When vanadium on the Nb site in NbSi6Ta2 (space group C222) (1 of 4 replaced) is calculated with PBE, the lattice parameter a is 4.783 Å, the unit-cell edge length b is 8.310 Å, the unit-cell parameter c is 6.585 Å, the ⟨d⟩ from the doped site to its 10 NNs is 2.661 Å and the per-atom volume change ΔV/V_0 is -0.968 %.

We ran r²SCAN on B3CLa2 (space group Amm2) and found that its ΔE_f is 0.17 eV per atom.

When Ge2Si21Sn (space group Cmm2) is calculated with PBE, the average distance d_avg from Sn to the 4 nearest atoms is 2.577 Å.

When ordered Ge0.5Si0.5O2 (space group Pmmm) is calculated with SevenNet-0 (machine-learned potential), the atomic volume is 8.9 Å3/atom.

We ran PBEsol on F on the O site (next to 1 Mo) in ordered W0.5Mo0.5O3 (space group P4mm) (1 of 24 replaced) (remark: doubtful) and found that its net spin magnetisation per cell is 0.332 μB and its largest atomic spin magnetic moment is 0.048 μB.

We ran HSE06 on Li16NbOP8Ta (space group R3) and found that its theoretical largest gap near E_F is 2.444 eV and its theoretical energy separation between the highest filled and lowest empty states is 2.444 eV.

We ran GLLB-SC on a nanosheet of δ-gallium(II) selenide (space group P63mc) (2 layers thick) and found that its hole conductivity effective mass (directional harmonic mean) is 2.663 m₀.

We ran PBEsol on the (100) face of ordered TiSi0.5Ge1.5 (space group C2) (8.6 Å thick layer) and found that its electron work function is 4.27 eV.

When MgZnO2 (space group I41/amd) is calculated with SevenNet-l3i5 (machine-learned potential), the ΔE_f is -2.00 eV per atom.

We ran PBEsol on a (110) slab of AlIr (slab thickness of about 11 Å) and found that its D(E) averaged from about 0.2 eV below to about 0.2 eV above E_F is 0.324 states/eV per atom.

We ran r²SCAN on InSi19C20 (space group R3m) (remark: doubtful: the moment doesn't fit the electron count, so bands are partly filled on this k-mesh) and found that its largest atomic spin magnetic moment is 0.133 μB.

When BInP2 (space group P3m1) is calculated with PET-OMat-S (machine-learned potential), the ΔE_f is 0.15 eV per atom.

When bismuth oxyselenide (space group I4/mmm) is calculated with r²SCAN, the lattice parameter a is 3.896 Å and the unit-cell parameter c is 12.29 Å. When it is measured, a = 3.891, c = 12.213 Å (diffraction).

We ran PBE on the (0001) face of α-titanium (space group P63/mmc) (4.6 Å thick layer) and found that its electron work function is 4.25 eV. As measured, it has a work function of 4.6 eV ((0001) face).

When the neutral Cl vacancy (next to 2 Br, 4 Cl, 4 Cs and 4 Rb) in Br2Cl3Cs3IRb3 (space group Cmm2) (36-atom simulation cell, with respect to the elemental phases) is calculated with RPBE (remark: doubtful: it includes the strain energy of another functional's geometry), the formation enthalpy is 5.52 eV.

When W2Mo (space group Fmmm) is calculated with PBE, the D(E) averaged from about 0.2 eV below to about 0.2 eV above E_F is 0.488 states/eV per atom and the average Fermi velocity is 7.861 10⁵ m/s.